Calculations on the (111) surface of Hf2SiN4 (space group Fd-3m) with DFT-r2SCAN (remark: perhaps lowered by a distortion) yield a specific surface energy of 1.59 J m-2.
Calculations on Na₂TeO₄ (space group Pbcn) with revTPSS yield an average volume per atom of 13.3 Å³ per atom. When Na2TeO4 (Pbcn) is measured, the volume is 13.22 Å³/atom (diffraction).
With r2SCAN+rVV10, we obtain for a La₂O₃(0001) slab (space group R3̄c) a specific surface energy of 1.20 J m-2.
With DFT-r2SCAN, we obtain for the (001) surface of NaLaMgTeO6 (space group P21) an IP of 6.00 eV.
Calculations on InZnAsSe₃ (space group Pmn2₁) with r2SCAN+rVV10 yield a calculated energy band gap of 0.43 eV.
With DFT-HSE06, we obtain for SnTiMg₂O₆ (space group R3) a calculated smallest direct gap of 4.96 eV and a calculated band gap including spin-orbit coupling of 4.90 eV.
Calculations on IrMgAc₃ (space group Pnma) with r2SCAN+rVV10 yield a crystal density of 7.83 g/cm³, an energy above the lowest-energy combination of other phases of 97 meV/atom, an atomization energy per atom of 4.50 eV/atom and a density of states at the Fermi level of 0.85 per eV per atom.
Calculations on Nb₃CaC₃ (space group I4₁32) with DFT-r2SCAN yield a magnetic moment per atom of 0.00 μB/atom.